Experiment gives unstrained LiAlO2 (P41212) a volume of 10.43 Å³/atom (345 K, diffraction). At the PBE+D4 level, alpha-lithium aluminum oxide (+0.75% biaxial strain in the (0001) plane) shows a cell volume per atom of 8.2 Å3/atom.
At the RPBE+SOC level, niobium molybdenum arsenide (NbMoAs4) (Cm) shows an electronic density of states near the Fermi level (within about 0.2 eV) of 0.491 states/eV per atom.
According to RPBE, ordered Sn0.1Si0.4Ge0.5 (Imm2) has an orientationally averaged effective hole mass (harmonic average) of 0.110 m0.
According to PBEsol+D3, AlBN2 (P-3m1) has an orientationally averaged effective hole mass (harmonic average) of 2.435 m0.
Experimentally, CrTe (P63/mmc) has an ordered moment of 2.45 μB (NiAs type, for Cr). According to PBE, hexagonal chromium monotelluride (remark: not the ground state) has an electronic density of states near the Fermi level (within about 0.2 eV) of 1.233 states/eV per atom, an average Fermi velocity of 2.944 10⁵ m/s and a maximum local spin moment of 3.349 μB.
According to GFN1-xTB (tight binding), gallium aluminum phosphide (GaAl5P6) (Pm) has a cell volume per atom of 21.6 Å3/atom.
At the HSE06 level, LaYO3 (lanthanum yttrium oxide) (P3m1) shows a calculated energy band gap of 5.50 eV.
At the optB88-vdW level, CrO3 (chromium trioxide) (Ama2) (remark: doubtful) shows an orientationally averaged effective hole mass (harmonic average) of 2.219 m0.
At the PET-MAD-S 1.6 (machine-learned potential) level, Ag2InSn intermetallic (Cmmm) (remark: without LO-TO splitting) shows a highest-frequency Γ mode without LO–TO splitting of 146 1/cm.
According to r²SCAN, InI (indium(I) iodide) (Cmcm) (at 3 GPa) has a longest I–neighbour distance in the first coordination sphere of 3.345 Å and a ΔV/V of -12.42 %.
At the SevenNet-l3i5 (machine-learned potential) level, chalcopyrite lithium indium telluride (+4.5% biaxial strain in the (001) plane, other dimensions held) shows a strain energy per atom of 19.20 meV/atom and a mean in-plane stress (negative in compression) of 1.828 GPa.
At the LDA level, AlAg intermetallic (R-3m) shows a cell volume per atom of 15.6 Å3/atom.